{"formula": "SnSi5Ge6", "sg": "Pmm2", "case": "uniaxial strain ε = -0.75% along [010]", "xc": "DFT (LDA)", "volume [Å³ per atom]": 21.5}
{"formula": "BaSrTi2O6", "sg": "Fm-3m", "case": "+4.5% biaxial strain in the (001) plane", "xc": "rVV10", "computed smallest direct gap [eV]": 1.527, "experimental value": "BaSrTi2O6 (alloy, Pm-3m): smallest direct gap = 3.96 eV (film, optical transmittance)"}
{"formula": "BaAlBO3F2", "sg": "P-62c", "xc": "PET-OMAD-S+D3(BJ) (machine-learned potential)", "volume [Å³ per atom]": 11.7, "experimental value": "BaAlBO3F2 (P63/m): volume = 12.12 Å³/atom (diffraction)"}
{"formula": "KLaSiS4", "sg": "P2_1/m", "xc": "PET-OMat-S (machine-learned potential)", "volume [Å³ per atom]": 26.8}
{"formula": "hcp Mg", "sg": "P63/mmc", "case": "+1% biaxial strain in the (0001) plane", "xc": "DFT (PBEsol)", "volume [Å³ per atom]": 22.8, "experimental value": "unstrained Mg (P63/mmc): volume = 23.79 Å³/atom (diffraction)"}
{"formula": "antiperovskite Mn3ZnC", "sg": "Pm-3m", "case": "spins alternating (111) planes", "xc": "DFT (PBE)", "volume [Å³ per atom]": 11.3}
{"formula": "Ag3Cu3Sn2", "sg": "Pmm2", "case": "-0.75% biaxial strain in the (100) plane", "xc": "DFT (r2SCAN)", "remark": "doubtful", "energy relative to the unstrained cell [meV/atom]": 0.611}
{"formula": "CaF2-type cobalt disilicide", "case": "(001) biaxial strain, ε = -1.2%", "xc": "DFT (r2SCAN)", "remark": "without LO-TO splitting", "highest zone-center phonon frequency [cm⁻¹]": 357}